Computed values

r2SCAN gives tetragonal Ag1 O4 S1 (space group I-4) (remark: doubtful) a lattice constant c of 4.683 Å.
r2SCAN gives CsNaHgF6 (space group P3m1) (remark: doubtful: two programs disagree under PBEsol) a lattice constant c of 5.505 Å and a mean distance from the Na site to its 12 nearest neighbours of 2.970 Å.
HSE06 gives rhombohedral F1 Mg1 N1 Sr1 (space group R3m) (remark: doubtful: two programs disagree under PBEsol) a lattice constant c of 20.77 Å.
r2SCAN predicts that tetragonal ruthenium oxide RuO2 (space group P42/mnm) (ε_[100] = +1.5%, uniaxial) has a lattice constant c of 3.103 Å, a density of 7.075 g/cm³, a mean distance to the nearest neighbour of 1.937 Å, a shortest distance from Ru to its first shell of neighbours of 1.937 Å, a longest distance from Ru to its first shell of neighbours of 1.984 Å and a mean transverse strain of -0.656 %. Experiment gives unstrained RuO2 (P42/mnm) a = 4.49, c = 3.106 Å. Experiment gives unstrained RuO2 (tetragonal, P42/mnm) a density of 6970 kg/m³, or 6.97 g/cm³ (298 K).
r2SCAN predicts that rhombohedral C1 Cd1 N2 (space group R-3m) (+1.5% (11-20) biaxial strain) has a lattice constant c of 14.80 Å, a density of 4.694 g/cm³, a mean distance to the nearest neighbour of 1.520 Å, a shortest distance from Cd to its first shell of neighbours of 2.384 Å, a longest distance from Cd to its first shell of neighbours of 2.416 Å and a strain normal to the (11-20) plane of -1.679 %. Experiment gives unstrained C1 Cd1 N2 (R-3m) a = 3.532, c = 14.555 Å (diffraction).
r2SCAN gives Zn2Hg2SeTe3 (space group P3m1) (-2.4% biaxial strain in the (10-10) plane) a lattice constant c of 14.20 Å, a density of 6.926 g/cm³, a mean distance to the nearest neighbour of 2.633 Å, a shortest distance from Zn to its first shell of neighbours of 2.616 Å, a longest distance from Zn to its first shell of neighbours of 2.687 Å and a strain normal to the (10-10) plane of 2.390 %.
r2SCAN predicts that tetragonal Co-Sn compound CoSn2 (space group I4/mcm) (ε_[100] = +2.4%, uniaxial) has a lattice constant c of 5.394 Å, a density of 8.980 g/cm³, a mean distance to the nearest neighbour of 2.707 Å, a shortest distance from Co to its first shell of neighbours of 2.697 Å, a longest distance from Co to its first shell of neighbours of 2.752 Å and a mean transverse strain of -0.486 %. Experimentally, unstrained CoSn2 (tetragonal, I4/mcm) has a = 6.361, c = 5.45 Å.
r2SCAN gives InAlN2 (space group R-3m) (-0.8% biaxial strain in the (11-20) plane) a lattice constant c of 15.17 Å, a density of 6.832 g/cm³, a mean distance to the nearest neighbour of 2.120 Å, a shortest distance from N to its first shell of neighbours of 2.067 Å, a longest distance from N to its first shell of neighbours of 2.280 Å and a strain normal to the (11-20) plane of 0.444 %.
HSE06 predicts that tetragonal lithium copper gallium selenide LiCuGa2Se4 (space group I-42m) (ε_[100] = -0.5%, uniaxial) has a lattice constant c of 11.74 Å, a density of 4.852 g/cm³, a mean distance to the nearest neighbour of 2.440 Å, a shortest distance from Li to its first shell of neighbours of 2.482 Å, a longest distance from Li to its first shell of neighbours of 2.482 Å and a mean transverse strain of 0.190 %.
PBEsol gives orthorhombic Cd3 S1 Se4 Sn2 (space group Imm2) (remark: doubtful) a lattice constant c of 5.523 Å.
r2SCAN predicts that tetragonal aluminum selenide Al2Se5 (space group I4/m) (ε_[100] = -1%, uniaxial) has a lattice constant c of 6.414 Å, a density of 4.262 g/cm³, a mean distance to the nearest neighbour of 2.452 Å, a shortest distance from Se to its first shell of neighbours of 2.415 Å, a longest distance from Se to its first shell of neighbours of 2.677 Å and a mean transverse strain of -0.007 %.
HSE06 predicts that trigonal ordered ZnSe0.125Te0.875 (space group P3m1) (-3% (10-10) biaxial strain) has a lattice constant c of 27.41 Å, a density of 5.694 g/cm³, a mean distance to the nearest neighbour of 2.587 Å, a shortest distance from Zn to its first shell of neighbours of 2.439 Å, a longest distance from Zn to its first shell of neighbours of 2.640 Å and a strain normal to the (10-10) plane of 2.382 %.